rock salt silver bromide | HSE06 hybrid DFT | theoretical E_g^dir 3.989 eV; vs experimental value: AgBr (phase not stated): smallest direct gap 4.44 eV (4.2 K, exciton peak plus binding energy, optical absorption)
2H-WSe2 (space group P63/mmc) | GW (G0W0@PBE) (remark: doubtful) | theoretical E_g^dir 2.154 eV; vs experimental value: smallest direct gap 1.78 eV (2H, single crystal, 117 K, A exciton series limit, n = 2 to 5, thickness above 200 nm, exciton absorption series)
HfSi2 (hafnium disilicide) (space group Fddd), on the lattice of VSi2 | DFT (PBE) (remark: without LO-TO splitting) | highest Γ-point phonon frequency 509 cm⁻¹
wurtzite copper(I) chloride (space group P6_3mc), +2% uniaxial strain along [1-100], other dimensions held | DFT (PBE) | min. optical phonon freq. at Γ (imag. as negative) 35.44 cm⁻¹
hafnium titanium silicide HfTi7Si8 (space group Cm), -2.4% uniaxial strain along [010] | DFT-LDA | theoretical E_g 0.00 eV
ThSe2 (thorium diselenide) (space group Pnma) | SevenNet-0 (machine-learned potential) | min. optical phonon freq. at Γ (imag. as negative) 34.62 cm⁻¹
WSbBi (space group Pmn2_1) | r2SCAN meta-GGA | theoretical E_g 0.00 eV
InI (indium(I) iodide) (space group Cmcm) | DFT (PBEsol) | theoretical E_g^dir 0.936 eV
tetragonal Ba122 (space group I4/mmm), +1% biaxial strain in the (001) plane | DFT (PBEsol) | D(E) averaged from about 0.2 eV below to about 0.2 eV above E_F 0.572 states/eV per atom | energy relative to the unstrained structure 1.405 meV per atom | mean biaxial stress (tension positive) 1.317 GPa
cubic barium fluoride (space group Fm-3m) | WC | Poisson's ratio (Voigt–Reuss–Hill average) 0.313 | longitudinal wave velocity of the polycrystalline aggregate 4.382 km/s | v_t (polycrystal) 2.288 km/s | θ_D^el 283.4 K; vs experimental value: Poisson's ratio 0.3, longitudinal speed of sound 4.35 km/s (fluorite, polycrystal), transverse speed of sound 2.284 km/s (fluorite, 298 K, Hill average, pulse superposition), Debye temperature 280.8 K (fluorite, 298 K, from elastic constants, from room-temperature elastic constants, Hill average, ultrasonic pulse)
Fe2BiSbO6 (space group Cm), +2% biaxial strain in the (100) plane, other dimensions held | PW91 (remark: doubtful: the gap is so narrow that the bands may be crossed or inverted) | theoretical E_g 0.06 eV
Co7GeSi (space group P3m1) | DFT (PBE) | net spin moment 1.04 μB per atom
tantalum titanium silicide TaTiSi2 (space group Cmmm) | DFT (PBEsol) | D(E) averaged from about 0.2 eV below to about 0.2 eV above E_F 0.544 states/eV per atom
sodium bismuth zirconium oxide NaBiZr2O6 (space group P4mm) | DFT (PBE) | unit-cell parameter a 5.857 Å | c lattice constant 4.293 Å | theoretical density 5.756 g/cc | average nearest-neighbor distance 2.115 Å
Sc2InB2N5 (space group R-3m) | LAK | electron band mass 0.34 m0
fcc Ir (space group Fm-3m) | DFT-LDA | K_0 402 GPa; vs experimental value: bulk modulus 326 GPa (powder, synchrotron XRD in diamond anvil cell)